{"compound": "AuSF", "space_group": "C2/m", "method": "HISS+SOC", "computed bandgap energy [eV]": 0.00}
{"compound": "CrFeNi8", "space_group": "No. 83", "system": "superlattice with a 1 + 1 repeat", "method": "PBEsol+DMFT", "computed bandgap energy [eV]": 0.00}
{"compound": "AuIn", "space_group": "Pnma", "method": "HSE06 hybrid DFT", "computed bandgap energy [eV]": 0.00, "lab value": "AuIn (phase not stated): band gap = 0 eV (a metal, no gap)"}
{"compound": "TiCl2I2", "space_group": "No. 65", "method": "HSE06+D3", "computed bandgap energy [eV]": 1.51}
{"compound": "SrMgCu2", "space_group": "No. 123", "method": "SCAN+rVV10", "computed bandgap energy [eV]": 0.00}
{"compound": "GeP", "system": "sheet", "method": "HISS", "computed bandgap energy [eV]": 2.34}
{"compound": "HfBiTe", "system": "atomically thin sheet", "method": "DFT-LDA", "computed bandgap energy [eV]": 0.00}
{"compound": "TiCuAu", "space_group": "P6/mmm", "system": "1 + 1 superlattice", "method": "LAK", "computed bandgap energy [eV]": 0.00}
{"compound": "Al2SbAs", "space_group": "Cmmm", "system": "3 + 3 superlattice", "method": "HSE06 hybrid DFT", "computed bandgap energy [eV]": 1.53}
{"compound": "CaMgPb2P4", "space_group": "No. 82", "system": "superlattice with a 1 + 1 repeat", "method": "rSCAN", "computed bandgap energy [eV]": 0.76}
{"compound": "LiTlBr2Cl2", "space_group": "No. 11", "system": "superlattice with a 2 + 2 repeat", "method": "HSE06+D3(BJ)", "computed bandgap energy [eV]": 2.51}
{"compound": "Ta2V2GeSi", "space_group": "No. 99", "method": "PBEsol+DMFT", "computed bandgap energy [eV]": 0.00}
{"compound": "Y2Co3Ru3Ni4", "space_group": "P6/mmm", "system": "1 + 1 superlattice", "method": "PBEsol+DMFT", "computed bandgap energy [eV]": 0.00}
{"compound": "cubic BaZrO3", "space_group": "No. 221", "method": "r2SCAN0", "computed bandgap energy [eV]": 5.85, "lab value": "band gap = 4.97 eV (powder, 295 K, diffuse reflectance)"}
{"compound": "GaInSeS", "space_group": "No. 156", "method": "r2SCANh", "computed bandgap energy [eV]": 1.75}
{"compound": "Ca2ZnCdP2", "space_group": "No. 10", "system": "superlattice with a 2 + 2 repeat", "method": "HSE06 hybrid DFT", "computed bandgap energy [eV]": 1.40}
{"compound": "CuInBr4", "space_group": "I-4", "method": "evGW0@r2SCAN", "computed bandgap energy [eV]": 3.03}
{"compound": "Zn4SSeTe2", "space_group": "No. 82", "method": "r2SCAN meta-GGA", "computed bandgap energy [eV]": 1.87}
{"compound": "chalcopyrite CuInS2", "method": "DFT (PBEsol)", "computed bandgap energy [eV]": 0.00, "lab value": "band gap = 1.53 eV (chalcopyrite)"}
{"compound": "ZrPtSSe3", "space_group": "No. 8", "method": "HSE06+D3(BJ)", "computed bandgap energy [eV]": 1.02}
{"compound": "ZrTiSSe3", "space_group": "Cm", "method": "HSE06+D3(BJ)", "computed bandgap energy [eV]": 0.22}
{"compound": "Ta2Si3", "space_group": "No. 12", "method": "mTASK", "computed bandgap energy [eV]": 0.00}
{"compound": "Er2Ir3Ga", "space_group": "No. 166", "method": "HSE06 hybrid DFT", "computed bandgap energy [eV]": 0.00}
{"compound": "Fe2CoNi2Ir7", "space_group": "Cmm2", "system": "2 + 2 superlattice", "method": "HSE06 hybrid DFT", "computed bandgap energy [eV]": 0.00}
{"compound": "Au4Ni", "space_group": "No. 139", "method": "BEEF-vdW", "computed bandgap energy [eV]": 0.00}
{"compound": "ordered Co3Al0.5Ga0.5", "space_group": "No. 129", "system": "superlattice with a 2 + 2 repeat", "method": "r2SCAN meta-GGA", "computed bandgap energy [eV]": 0.00}
{"compound": "Ag2AlInSe4", "space_group": "No. 4", "system": "superlattice with a 2 + 2 repeat", "method": "SCAN+rVV10", "computed bandgap energy [eV]": 0.00}
{"compound": "MgAlGaSe4", "space_group": "P222", "system": "3 + 3 superlattice", "method": "SCAN", "computed bandgap energy [eV]": 2.00}
{"compound": "ordered InSe0.5S0.5", "system": "atomically thin sheet, parallel bilayer, S-on-Se stacking", "method": "HSE06@PBE", "computed bandgap energy [eV]": 2.03}
{"compound": "RbKH2S2O6", "space_group": "No. 1", "system": "superlattice with a 1 + 1 repeat", "method": "r2SCAN meta-GGA", "computed bandgap energy [eV]": 5.33}
{"compound": "Pd4AgAuSn2", "space_group": "No. 123", "system": "superlattice with a 1 + 1 repeat", "method": "r2SCAN meta-GGA", "computed bandgap energy [eV]": 0.00}
{"compound": "BaSrMg6Ag4", "space_group": "No. 51", "system": "superlattice with a 2 + 2 repeat", "method": "v2-sregTM", "computed bandgap energy [eV]": 0.00}